PET-MAD-S 1.6 (machine-learned potential) predicts that ordered AgGa$_{0.5}$Al$_{0.5}$O$_2$ in P-3m1, no. 164 has an average volume per atom of 11.5 Å3/atom.
AM05 predicts that MgScZr2C in P4/mmm has an average volume per atom of 18.9 Å3/atom.
LDA predicts that ZnLaSi in P-6m2, no. 187 (+2% biaxial strain in the (0001) plane) has an average volume per atom of 22.0 Å3/atom.
rVV10 gives B$_2$Al$_3$As$_5$ in I-4m2, no. 119 an average volume per atom of 19.8 Å3/atom.
TM gives AgSrAs in P6$_3$/mmc, no. 194 an average volume per atom of 24.2 Å3/atom. In the lab, it shows a volume of 24.55 Å³/atom (diffraction).
HSE06 gives Zn$_2$Ag$_4$Y in I4/mmm, no. 139 an average volume per atom of 18.6 Å3/atom.
HISS predicts that CdHg5S4Te2 in P3m1 (+3% uniaxial strain along [11-20]) has an average volume per atom of 28.5 Å3/atom.
vdW-DF-cx predicts that Na2ThAs2 in P-3m1 has an average volume per atom of 26.2 Å3/atom.
PET-MAD-S 1.6 (machine-learned potential) gives Ti4GaIn in P-6m2 an average volume per atom of 17.3 Å3/atom.
LDA gives ZnMnP in P4/nmm (remark: doubtful: it relaxed to a cell whose proportions differ from the given one's by over 8%) an average volume per atom of 12.6 Å3/atom.
rMS-RPBEl predicts that La2Au3Si in Pmm2 has an average volume per atom of 23.7 Å3/atom.
r2SCAN predicts that AuRbSe$_2$O$_8$ in P-1, no. 2 has an average volume per atom of 16.2 Å3/atom. As measured, AuRbSe2O8 (C2/m) has a volume of 15.55 Å³/atom (diffraction).
rVV10 predicts that AlCrS$_3$ in Cmc2$_1$, no. 36 has an average volume per atom of 19.7 Å3/atom.
HSE06 gives Ga$_4$Au$_4$Sc$_2$YLa in C2/m, no. 12 an average volume per atom of 20.4 Å3/atom.
PET-OMat-S (machine-learned potential) gives FePdPt2 in P4/mmm (-1.5% uniaxial strain along [110]) an average volume per atom of 14.7 Å3/atom.
PET-OMAD-S (machine-learned potential) gives AlCs$_2$Cl$_5$ in I4mm, no. 107 an average volume per atom of 33.1 Å3/atom.